According to DFT-r2SCAN, FeCo2Pb3 [Pmma] has a largest atomic magnetic moment of 2.92 μ_B, a J_s of 0.60 T, a magnitude of the spin polarization at the Fermi level of 19 % and a min(E_non-FM) − E_FM of 36 meV per magnetic atom.
At the DFT-HSE06 level, Ti3V2O9 [C2/c] shows an enthalpy of formation of -3.03 eV per atom.
At the DFT (LDA) level, Zr3RuO [Cmcm] shows a magnetization M of 0.00 Bohr magnetons per atom.
At the rev-vdW-DF2 level, InGeSe3 [P-31m] shows a calculated E_g of 0.41 eV.
At the DFT-r2SCAN level, K2Ir3O8 [C2/m] shows a volume of 15.1 Å³/atom.
According to r²SCAN+rVV10, Ga2SiSe [I-42d] has a B_0 of 66 GPa.
According to DFT-r2SCAN, LiBa3N [C2/m] has a magnetization M of 0.00 Bohr magnetons per atom.
According to RPBE, the Ni3Pt2Sn4 (10-10) surface [P3m1] has an OH adsorption energy (RPBE) of 0.01 eV, a chlorine adsorption energy calculated with the RPBE functional of -1.04 eV and a Cl adsorption energy minus OH adsorption energy (RPBE) of -1.043 eV.
At the DFT-r2SCAN level, the Y3Mg2Pd3 (0 1 0) surface [Cmcm] shows a specific surface energy of 0.98 J/m2.
According to DFT-r2SCAN, the S interstitial in CaAu3Ga3 [P2_1/m] (remark: with one Au atom pushed out of its site) has a partial atomic volume of a single added S atom of 29.8 Å³.
At the DFT-r2SCAN level, Ti2MoIn [P4/mmm] shows an enthalpy of formation of -0.29 eV per atom.
At the an optimally tuned hybrid with spin-orbit coupling level, Na2Nb4O11 [Cc] shows a calculated E_g of 4.62 eV. In the lab, Na2Nb4O11 (C2/c) shows a band gap of 3.6 eV (powder).
According to DFT-r2SCAN, Hf6CN2 [P-31m] has a B_0 of 172 GPa.
At the DFT-r2SCAN level, a neutral vacancy on the N sublattice in Hf4NiN2 [Cmcm] shows a vacancy-induced Δμ_tot of 0.00 μ_B.
According to DFT-r2SCAN, the K2Nb3F9 (1 0 -1) surface [P-1] has a specific surface energy of 0.22 J/m2.
According to DFT-r2SCAN, Na3AsSe3 [P2_13] has a volume of 25.2 Å³/atom.
At the DFT-r2SCAN level, the (112) surface of ZrRhP [Pnma] shows a work function Φ of 4.05 eV.
At the DFT-r2SCAN level, the Zr4Pt2N (1 1 1) surface [Fd-3m] shows a r²SCAN adsorption energy E_ads of molecularly adsorbed H2O of -1.18 eV.
At the DFT-r2SCAN level, the N interstitial in bixbyite indium oxide [Ia-3] shows a binding energy for single-N insertion of -4.52 eV, a partial atomic volume of a single added N atom of 9.8 Å³ and a difference in total cell magnetic moment (with minus without one interstitial N atom) of 1 μ_B.
At the DFT-HSE06 level, Ca7AuV8O16 [C2/m] shows a largest atomic magnetic moment of 2.23 μ_B, a J_s of 0.00 T and a min(E_non-FM) − E_FM of -93 meV per magnetic atom.
At the r²SCAN+rVV10 level, InSbS [C2/m] shows a crystal density of 5.05 g cm⁻³, an E_compound − E_competing phases of 57 meV atom⁻¹ and an atomisation energy per atom of 3.27 eV per atom.
At the DFT-HSE06 level, ordered Sr0.2Ca0.8O [I4/m] shows a calculated direct band gap of 5.23 eV, a calculated band-gap energy (incl. SOC) of 5.16 eV, a crystal density of 3.76 g cm⁻³ and an E_compound − E_competing phases of 22 meV atom⁻¹.
At the DFT-r2SCAN level, Mg8PdAl15O32 [R-3m] shows a volume of 9.6 Å³/atom.
According to r²SCAN+rVV10, the (20-1) surface of CoGa3(NO2)4(NO3)16 [C2] (no spin) has a specific surface energy of 0.20 J/m2.
At the r²SCANh level, Lu15BiO16Se8 [Cm] shows a volume of 16.4 Å³/atom.
According to r²SCAN+rVV10, gahnite (zinc aluminate) has a shear modulus μ of 110 GPa and a Young modulus of 282 GPa. Experiment gives it a shear modulus of 95.1 GPa (gahnite, Voigt-Reuss-Hill average, Brillouin scattering) and a Young's modulus of 230 GPa (ceramic).
At the DFT-r2SCAN level, Na2ReO3 [P6_3/mcm] shows a B_0 of 58 GPa.
At the r²SCANh level, NaCuTiS3 [Pnma] shows a calculated direct band gap of 0.91 eV, a crystal density of 3.48 g cm⁻³ and an E_compound − E_competing phases of -14 meV atom⁻¹.
At the r²SCAN+rVV10 level, the (101) surface of AgCdAlTe3 [Cc] shows a specific surface energy of 0.43 J/m2.
At the HSEsol level, Ga7Al8SiSb16 [P1] shows an enthalpy of formation of -0.19 eV per atom.
At the DD-RSH-CAM with spin-orbit coupling level, BaAg2SiS4 [I222] shows a calculated E_g of 2.50 eV. Experiment gives BaAg2SiS4 (tetragonal, I-42m) a band gap of 2.2 eV.
At the r²SCANh level, La4Ti5Si4O22 [C2/m] shows a magnetization M of 0.06 Bohr magnetons per atom.